Calculated properties

Y3ScO6 in R-3, rhombohedral / r2SCAN / a: 9.444 angstrom / c-axis length: 10.96 angstrom / D_calc: 4.800 g cm⁻³ / mean NN distance: 2.151 angstrom
SiGe in Amm2 / PET-MAD-S 1.6 (machine-learned potential) (remark: without LO-TO splitting) / ω_max(Γ): 474 cm-1 [measured: Si0.5Ge0.5 (diamond-type random alloy, Fd-3m): highest zone-centre phonon = 490 cm⁻¹ (film, 300 K, Raman scattering)]
TiRh2Ge2 in I4/mmm / HSE06 / incompressibility: 176 GPa
ordered Si0.5Sn0.5 in P63mc, hexagonal, biaxially strained by +2% in the (0001) plane, cell otherwise fixed / HSE06 / mean NN distance: 2.622 angstrom / shortest Sn–neighbor distance in the first coordination shell: 2.616 angstrom / longest Sn–neighbour distance in the first coordination sphere: 2.642 angstrom
K2CaPbO4 in P2/m, monoclinic / PBEsol / volume per atom: 15.6 Å3/atom
half-Heusler TiIrAs in F-43m, cubic, pressurized to 2 GPa / r2SCAN / volume per atom: 16.9 Å3/atom
cubic K2LiAlH6, pressurized to 4.5 GPa / r2SCAN+D3(BJ)-ATM / wavenumber of the lowest-lying optical phonon at the Brillouin zone centre (negative if imaginary): 184.2 cm-1 / average ε∞: 3.389 / isotropically averaged refractive index n(λ → ∞): 1.841 / extraordinary minus ordinary refractive index: 0.000
PtN2 in Pa-3, +1.5% uniaxial strain along [001], other dimensions held / PBEsol / static εr: 20.6
MgGa2HfO6 in R3, +1.2% uniaxial strain along [11-20] / r2SCAN / static εr: 15.3
HfSH2 in R3m, rhombohedral, at the lattice parameters of HfSeH2 / HISS / wavenumber of the lowest-lying optical phonon at the Brillouin zone centre (negative if imaginary): 244.1 cm-1
CsCuC2 in P42/mmc, tetragonal, +1.5% strain along the [110] axis, no transverse cell relaxation / HSE06 / calculated smallest valence-to-conduction band gap at the same k-point: 2.919 eV
Hf2CuH2 in I4/mmm, tetragonal / SevenNet-0 (machine-learned potential) (remark: doubtful: it relaxed to a cell whose proportions differ from the given one's by over 8%) / wavenumber of the lowest-lying optical phonon at the Brillouin zone centre (negative if imaginary): 64.85 cm-1
RuCu in Amm2, orthorhombic / PBEsol (remark: without LO-TO splitting) / ω_max(Γ): 259 cm-1
TiSi5Mo2Ru4 in I4/mmm, tetragonal / SevenNet-0 (machine-learned potential) / heat of formation: -0.69 eV per atom
Ga2AlBP4 in Amm2, orthorhombic, under uniaxial strain of -3% in the [010] direction / DD-RSH-CAM / calculated smallest valence-to-conduction band gap at the same k-point: 1.627 eV
ZnO in F-43m, -2.4% uniaxial strain along [110] / optB86b-vdW (remark: without LO-TO splitting) / ω_max(Γ): 395 cm-1 [measured: unstrained ZnO (P63mc): highest zone-centre phonon = 551.7 cm⁻¹ (single crystal, 10 K, inelastic neutron scattering)]
CsRbV2N4 in F-43m / r2SCAN / heat of formation: -0.96 eV per atom
Li2ZnBrCl3 in Cm, monoclinic / r2SCAN / avg. distance from Br to its 3 NNs: 2.490 angstrom / avg. distance from Cl to its 3 NNs: 2.344 angstrom
HAlO2 in R3m, rhombohedral / GLLB-SC / calculated smallest valence-to-conduction band gap at the same k-point: 9.834 eV
LiBeBi in P63mc, hexagonal / PBEsol / elastic Debye temperature θD: 300.8 K
ordered LiCd0.5Zn0.5Sb in R3m, rhombohedral / LDA / wavenumber of the lowest-lying optical phonon at the Brillouin zone centre (negative if imaginary): 27.42 cm-1
ZrPtGa in P63/mmc, hexagonal, +1.5% strain along the [11-20] axis, no transverse cell relaxation / PET-MAD-S 1.6 (machine-learned potential) (remark: without LO-TO splitting) / ω_max(Γ): 250 cm-1
VMn2 in C2/m, monoclinic / LDA (remark: doubtful) / DOS within ~0.2 eV of EF: 1.483 states/eV per atom / spin polarization around the Fermi energy: 44.77 % / largest single-site spin moment (m_max): 1.462 μ_B
ordered RhBiSe0.25S0.75 in R3, rhombohedral / r2SCAN / harmonic mean of the directional hole effective masses: 0.366 m_e / max. Γ phonon freq. (computed cell): 305.4 cm-1 / formation energy referenced to the P213 phases of RhBiSe and RhBiS: 6.535 meV atom⁻¹